Computed values

[PBE0@PBE] r-BN (R3m), two-dimensional structure, 1 layer thick: calculated lowest direct bandgap = 6.830 eV; vs experiment: BN (hexagonal (layered), P63/mmc): smallest direct gap 6.42 eV (film, 300 K, photocurrent excitation spectroscopy)
[DFT-PBEsol] Sn₂GeSi (R3m): ΔEf = 0.17 eV per atom
[rev-vdW-DF2] WMoSSe₃ (P3m1), neutral selenium-on-tungsten antisite (SeW), supercell size: 24 atoms, reference: pure elements: defect formation enthalpy ΔHf = 4.96 eV
[PBE0@PBE] AsSbBrCl₂I₃, two-dimensional structure (remark: doubtful): electron affinity (EA) = 3.30 eV
[DFT-PBE] NbIrGe (Pnma), (001) surface, 11.2 Å film: DOS within ~0.2 eV of EF = 0.689 states/eV per atom
[DFT-PBEsol] RuAsN(100) slab (Pmn2₁), film 8.5 angstroms in thickness: vacuum work function = 4.46 eV
[DFT-r2SCAN] ThSiO4 (I41/amd): C44 = 63.92 GPa, Poisson's ratio νH in the Hill approximation = 0.347, isotropic aggregate VP = 6.226 km/s, transverse sound velocity vt of the polycrystalline aggregate = 3.014 km/s, elastic Debye temperature θD = 423.7 K
[WC] layered LiCoO₂, neutral hydrogen in an interstitial position (Hᵢ), periodic cell with 28 atoms: total magnetization of the cell = 1 Bohr magnetons, maximum spin magnetic moment on a single atom = 0.260 Bohr magnetons